Simulation summary

## tetragonal Ag5F4I (space group I4/m)
GGA-PBEsol results
volume: 16.7 Å³ per atom

## orthorhombic FeCo4Ga3 (space group Pmmm)
r2SCAN meta-GGA results
remark: doubtful
volume: 11.7 Å³ per atom

## tetragonal ScPd4ZnGa2 (space group P4/mmm), P4/mmm-type order, 100% pairs of dissimilar atoms
r2SCAN meta-GGA results
volume: 15.1 Å³ per atom

## tetragonal TaCu2Al5 (space group I4/mmm)
HISS results
volume: 14.5 Å³ per atom

## orthorhombic ordered Sn0.5Si0.5C3 (space group Amm2)
rev-vdW-DF2 results
volume: 15.7 Å³ per atom

## orthorhombic VMn (space group Imma)
DFT-LDA results
volume: 11.2 Å³ per atom
experiment: VMn (Pm-3m): volume 12.19 Å³/atom (diffraction)

## rhombohedral RuCo4NiGa2 (space group R-3m)
r2SCAN meta-GGA results
volume: 11.8 Å³ per atom

## SrAu4Bi4 (space group I4/m)
GGA-PBEsol results
volume: 26.5 Å³ per atom

## orthorhombic Cd4OS3 (space group Pmn2_1), +3% axial strain in the [100] direction
GGA-PBEsol results
volume: 22.5 Å³ per atom

## Hf4Zr2CoBi2 (space group Amm2)
HISS results
volume: 21.3 Å³ per atom

## ScNi2B2C (space group I4/mmm)
PET-OMat-S (machine-learned potential) results
volume: 10.1 Å³ per atom

## rhombohedral MgPb5Se6 (space group R32)
MACE-MPA-0 (machine-learned potential) results
volume: 35.0 Å³ per atom

## Rh3NiGa2 (space group P-3m1), -1% uniaxial strain along [1-100]
MACE-MPA-0 (machine-learned potential) results
volume: 13.5 Å³ per atom

## CaCu2O3 (space group Pmmn), +1.5% uniaxial strain along [100]
SG4 results
volume: 12.2 Å³ per atom

## orthorhombic LaPtSnSi (space group Cmcm)
optB88-vdW results
volume: 23.3 Å³ per atom

## InGaAl5Sb7 (space group R3m)
PBEsol+D3(BJ) results
volume: 29.0 Å³ per atom

## trigonal Mg4Cd2STe5 (space group P3m1)
r2SCAN meta-GGA results
volume: 25.5 Å³ per atom

## δ-TaN
PET-OMAD-S (machine-learned potential) results
volume: 10.5 Å³ per atom
experiment: TaN (P6/mmm): volume 11.28 Å³/atom (diffraction)

## triclinic C18H10F6 (space group P-1), pressurized to 4 GPa
rVV10 results
volume: 8.5 Å³ per atom
experiment: C18H10F6 (P-1) at ambient pressure: volume 10.45 Å³/atom (183 K, diffraction)

## rhombohedral CoCu (space group R-3m), pressurized to 10 GPa
MEAM (force field) results
volume: 11.1 Å³ per atom

## tetragonal BaAgZn6 (space group P4/mmm)
BEEF-vdW results
volume: 22.2 Å³ per atom

## rhombohedral CuIn2Bi (space group R3m)
GGA-PBEsol results
volume: 23.9 Å³ per atom

## orthorhombic TaBi2PO10 (space group Fmmm), pressurized to 8 GPa
r2SCAN meta-GGA results
volume: 11.8 Å³ per atom

## monoclinic CdZrSi2O7 (space group C2)
GGA-PBEsol results
volume: 12.3 Å³ per atom